crystal  space group  expt.  functional  remark  volume [Å^3/atom]
Ir₆FeCr  #51  -  PET-OMat-S (machine-learned potential)  not the ground state  13.9
Re₂TiS₃Se₃  #8  -  rVV10  -  19.9
gamma-Si₃N₄  #227  Si3N4 (P63/m): volume 10.39 Å³/atom (150 K, diffraction)  r2SCAN meta-GGA  -  8.2
VMoSi  P-62m  -  DFT (PBEsol)  -  13.5
ordered In₀.₅Al₀.₅S  #46  -  DFT (PBEsol)  -  23.0
PtU  #166  PtU (Cmcm): volume 21.93 Å³/atom (diffraction)  MACE-MPA-0 (machine-learned potential)  -  19.2
Sn5SiN8  Pm  -  MS2  -  15.1
BiRuSc₂  #123  -  r2SCAN+SOC  -  21.1
V₄Zr₃HfC₆N₂  #6  -  DFT (PBEsol)  -  10.4
WSiO4  I41md  -  DFT (PBEsol)  -  9.4
In₂KCsO₂  #1  -  MACE-MPA-0 (machine-learned potential)  -  27.6
YGa6  P4/nbm  volume 19.07 Å³/atom (diffraction)  r2SCAN meta-GGA  -  18.8
LiAgAl2Se4  I-4  -  BEEF-vdW  -  24.8
Pt₅NiAl₉  #146  -  GAM  -  16.0
PtCo₅Fe₃  #44  -  r2SCAN meta-GGA  -  11.8
ZnCd₂MgS₄  #111  -  PET-OMAD-S (machine-learned potential)  -  22.7
Au₃Pd₄  #12  -  r2SCAN meta-GGA  -  16.1
PtTe₂  #186  PtTe2 (P-3m1): volume 24.43 Å³/atom (diffraction)  rVV10  -  27.6
Ni₄Nb  #74  -  r2SCAN meta-GGA  -  11.8
Sc3Ni2Ga  P4/mmm  -  r2SCAN meta-GGA  -  16.6
CaSr₈Ba₆  #148  -  r2SCAN meta-GGA  -  59.7
IrNiCu4Ag  Cm  -  HISS  -  12.8
AlGaIn₃As₃Sb₂  #8  -  DFT (PBEsol)  -  28.3
Pb2SnSTe2  I4/mmm  -  HSE06 hybrid DFT  -  31.5
Na3AsS4  Pmn21  -  DFT (PBEsol)  -  26.9
NbTiSi  #46  -  r2SCAN meta-GGA  -  15.8
Al₄Cr  #87  -  SevenNet-l3i5 (machine-learned potential)  doubtful: it relaxed to a cell whose proportions differ from the given one's by over 8%  14.8
Ti4CuNi  P4/mmm  -  EAM (force field)  doubtful: it relaxed to a cell whose proportions differ from the given one's by over 8%  15.5
Fe₄ScAs₂  #136  -  PET-OMat-S (machine-learned potential)  -  13.3
TaTiC  #156  -  PET-OMat-S (machine-learned potential)  -  13.5
In₂TlRbCl₄  #10  -  HSE06 hybrid DFT  -  34.8
LuInSc2Tl4Se8  C2/m  -  PET-OMat-S (machine-learned potential)  -  27.6